Crystal	Symmetry	Functional	Remark	Result	measured
C13H12ClNO2	P-1	r²SCAN+rVV10	-	∂E$_g$/∂p -133 meV/GPa; computed V(dE_g/dV) 1.45 eV; computed direct-gap volume deformation potential a$_V$ 1.68 eV; bulk modulus under hydrostatic loading 10.9 GPa	-
VHfMg$_2$O$_6$	P1, #1	r²SCAN+U	-	∂E$_g$/∂p -6.6 meV/GPa; computed V(dE_g/dV) 1.18 eV; computed direct-gap volume deformation potential a$_V$ 1.13 eV; d ln μ/d ln V of the magnetic moment μ 0.37; bulk modulus under hydrostatic loading 180 GPa	-
Al2BiP	I-42d	r²SCAN+rVV10	-	∂E$_g$/∂p -18.5 meV/GPa; computed V(dE_g/dV) 1.23 eV; computed direct-gap volume deformation potential a$_V$ 1.23 eV; bulk modulus under hydrostatic loading 66.3 GPa	-
ScBaSe$_2$F	P4/mmm, #123	r²SCAN	-	∂E$_g$/∂p -10.0 meV/GPa; computed V(dE_g/dV) 0.66 eV; computed direct-gap volume deformation potential a$_V$ -0.03 eV; bulk modulus under hydrostatic loading 66.2 GPa	-
AgCrTiSe4	Ima2	r²SCAN	-	∂E$_g$/∂p -44.9 meV/GPa; computed V(dE_g/dV) 3.16 eV; computed direct-gap volume deformation potential a$_V$ 3.19 eV; d ln μ/d ln V of the magnetic moment μ 0.52; bulk modulus under hydrostatic loading 70.5 GPa	-
silver chromium diselenide (AgCrSe$_2$)	R3m, #160	r²SCAN	-	∂E$_g$/∂p 8.3 meV/GPa; computed V(dE_g/dV) -0.62 eV; computed direct-gap volume deformation potential a$_V$ -0.46 eV; d ln μ/d ln V of the magnetic moment μ 0.47; bulk modulus under hydrostatic loading 74.6 GPa	bulk modulus = 57.8 GPa (roughly, at room temperature, from ultrasonic speeds of sound)
lithium hydrogen selenite (LiHSeO$_3$)	P2$_1$2$_1$2$_1$, #19	r²SCAN	-	∂E$_g$/∂p 23.0 meV/GPa; computed V(dE_g/dV) -0.53 eV; computed direct-gap volume deformation potential a$_V$ -1.05 eV; bulk modulus under hydrostatic loading 22.8 GPa	-
AlMnBaF$_7$	C2/c, #15	r²SCAN+U	-	∂E$_g$/∂p 18.0 meV/GPa; computed V(dE_g/dV) -1.32 eV; computed direct-gap volume deformation potential a$_V$ -0.96 eV; d ln μ/d ln V of the magnetic moment μ 0.02; bulk modulus under hydrostatic loading 73.7 GPa	-
Hg2ZnS3	P3m1	r²SCAN	-	∂E$_g$/∂p 25.8 meV/GPa; computed V(dE_g/dV) -1.61 eV; computed direct-gap volume deformation potential a$_V$ -1.61 eV; bulk modulus under hydrostatic loading 62.4 GPa	-
IrRuLaBa$_3$O$_9$	P6$_3$mc, #186	r²SCAN	-	∂E$_g$/∂p -4.3 meV/GPa; computed V(dE_g/dV) 0.49 eV; computed direct-gap volume deformation potential a$_V$ 0.60 eV; d ln μ/d ln V of the magnetic moment μ 1.69; bulk modulus under hydrostatic loading 116 GPa	-
K2TiF5	Pnma	r²SCAN+U	-	∂E$_g$/∂p 3.3 meV/GPa; computed V(dE_g/dV) -0.13 eV; computed direct-gap volume deformation potential a$_V$ -0.13 eV; d ln μ/d ln V of the magnetic moment μ 0.03; bulk modulus under hydrostatic loading 39.5 GPa	-
Cu$_2$Bi$_2$O$_2$TeS	P4mm, #99	r²SCAN	-	∂E$_g$/∂p 43.3 meV/GPa; computed V(dE_g/dV) -3.40 eV; computed direct-gap volume deformation potential a$_V$ -3.83 eV; bulk modulus under hydrostatic loading 78.5 GPa	-
manganese(III) metaphosphate (MnP$_3$O$_9$)	Cc, #9	r²SCAN+U	-	∂E$_g$/∂p -19.0 meV/GPa; computed V(dE_g/dV) 0.96 eV; computed direct-gap volume deformation potential a$_V$ 1.69 eV; d ln μ/d ln V of the magnetic moment μ 0.06; bulk modulus under hydrostatic loading 50.8 GPa	-
bromotrifluoromethane (CBrF$_3$)	P2$_1$/c, #14	r²SCAN+rVV10	-	∂E$_g$/∂p -142 meV/GPa; computed V(dE_g/dV) 1.23 eV; computed direct-gap volume deformation potential a$_V$ 1.10 eV; bulk modulus under hydrostatic loading 8.7 GPa	-
CaC$_8$O$_4$F$_4$·4H$_2$O	P2$_1$/m, #11	r²SCAN+rVV10	-	∂E$_g$/∂p -64.1 meV/GPa; computed V(dE_g/dV) 1.92 eV; computed direct-gap volume deformation potential a$_V$ -0.02 eV; bulk modulus under hydrostatic loading 29.9 GPa	-
Rb$_4$Ge$_3$B$_6$O$_{17}$	Cc, #9	r²SCAN	-	∂E$_g$/∂p 82.4 meV/GPa; computed V(dE_g/dV) -3.51 eV; computed direct-gap volume deformation potential a$_V$ -3.45 eV; bulk modulus under hydrostatic loading 42.6 GPa	-
PbAlO$_4$B	Pnma, #62	r²SCAN	-	∂E$_g$/∂p -72.5 meV/GPa; computed V(dE_g/dV) 5.67 eV; computed direct-gap volume deformation potential a$_V$ 6.39 eV; bulk modulus under hydrostatic loading 78.1 GPa	-
RhAcH$_6$	R$\bar{3}$m, #166	r²SCAN	-	∂E$_g$/∂p -2.1 meV/GPa; computed V(dE_g/dV) 0.13 eV; computed direct-gap volume deformation potential a$_V$ 2.37 eV; bulk modulus under hydrostatic loading 64.3 GPa	-
PtTbSb	F$\bar{4}$3m, #216	r²SCAN	4f levels left out	∂E$_g$/∂p 73.6 meV/GPa; computed V(dE_g/dV) -8.01 eV; computed direct-gap volume deformation potential a$_V$ -8.01 eV; bulk modulus under hydrostatic loading 109 GPa	-
iron oxyfluoride (FeOF)	P2$_1$/c, #14	r²SCAN+U	-	∂E$_g$/∂p -10.1 meV/GPa; computed V(dE_g/dV) 1.19 eV; d ln μ/d ln V of the magnetic moment μ 0.02; bulk modulus under hydrostatic loading 117 GPa	-
NiCu$_2$O$_4$	C2/m, #12	r²SCAN+U	-	∂E$_g$/∂p -47.0 meV/GPa; computed V(dE_g/dV) 3.59 eV; computed direct-gap volume deformation potential a$_V$ 3.93 eV; d ln μ/d ln V of the magnetic moment μ 0.08; bulk modulus under hydrostatic loading 76.4 GPa	-
C$_{10}$H$_{12}$S$_4$	P$\bar{1}$, #2	r²SCAN+rVV10	-	∂E$_g$/∂p -57.2 meV/GPa; computed V(dE_g/dV) 0.69 eV; computed direct-gap volume deformation potential a$_V$ 0.68 eV; bulk modulus under hydrostatic loading 12.1 GPa	-
MoSnBiO$_6$	P4$_2$nm, #102	r²SCAN+U	-	∂E$_g$/∂p -42.0 meV/GPa; computed V(dE_g/dV) 7.26 eV; d ln μ/d ln V of the magnetic moment μ 0.30; bulk modulus under hydrostatic loading 173 GPa	-
Lu$_3$Gd$_5$O$_{12}$	I2$_1$2$_1$2$_1$, #24	r²SCAN	-	∂E$_g$/∂p 7.2 meV/GPa; computed V(dE_g/dV) -1.06 eV; computed direct-gap volume deformation potential a$_V$ -1.26 eV; d ln μ/d ln V of the magnetic moment μ 0.02; bulk modulus under hydrostatic loading 148 GPa	-
ZnSrF$_4$	I4/mcm, #140	r²SCAN	-	∂E$_g$/∂p 41.5 meV/GPa; computed V(dE_g/dV) -2.91 eV; computed direct-gap volume deformation potential a$_V$ -2.44 eV; bulk modulus under hydrostatic loading 70.0 GPa	-
Al2CS	P-4m2	r²SCAN	-	∂E$_g$/∂p -3.7 meV/GPa; computed V(dE_g/dV) 0.46 eV; computed direct-gap volume deformation potential a$_V$ -0.72 eV; bulk modulus under hydrostatic loading 123 GPa	-
KTe3O6F	R-3	r²SCAN	-	∂E$_g$/∂p -30.6 meV/GPa; computed V(dE_g/dV) 0.86 eV; computed direct-gap volume deformation potential a$_V$ -0.02 eV; bulk modulus under hydrostatic loading 28.0 GPa	-
La2Se2S	Cmc21	r²SCAN+rVV10	-	∂E$_g$/∂p -34.4 meV/GPa; computed V(dE_g/dV) 2.07 eV; computed direct-gap volume deformation potential a$_V$ 3.10 eV; bulk modulus under hydrostatic loading 60.3 GPa	-
diindium pentatelluride(I)	-	r²SCAN+rVV10	-	∂E$_g$/∂p -171 meV/GPa; computed V(dE_g/dV) 3.11 eV; computed direct-gap volume deformation potential a$_V$ 1.70 eV; bulk modulus under hydrostatic loading 18.2 GPa	-
BaCuCrSe3	P21/m	r²SCAN	-	∂E$_g$/∂p 28.1 meV/GPa; computed V(dE_g/dV) -1.41 eV; computed direct-gap volume deformation potential a$_V$ -1.41 eV; d ln μ/d ln V of the magnetic moment μ 0.39; bulk modulus under hydrostatic loading 50.3 GPa	-
NiRaIO$_6$	P312, #149	r²SCAN	-	∂E$_g$/∂p 0.1 meV/GPa; computed V(dE_g/dV) 0.00 eV; computed direct-gap volume deformation potential a$_V$ -0.05 eV; d ln μ/d ln V of the magnetic moment μ 0.42; bulk modulus under hydrostatic loading 92.5 GPa	-
Mg$_4$Cu$_{11}$O$_{15}$	Pm, #6	r²SCAN	-	∂E$_g$/∂p -13.6 meV/GPa; computed V(dE_g/dV) 1.32 eV; computed direct-gap volume deformation potential a$_V$ 1.70 eV; d ln μ/d ln V of the magnetic moment μ 0.15; bulk modulus under hydrostatic loading 96.6 GPa	-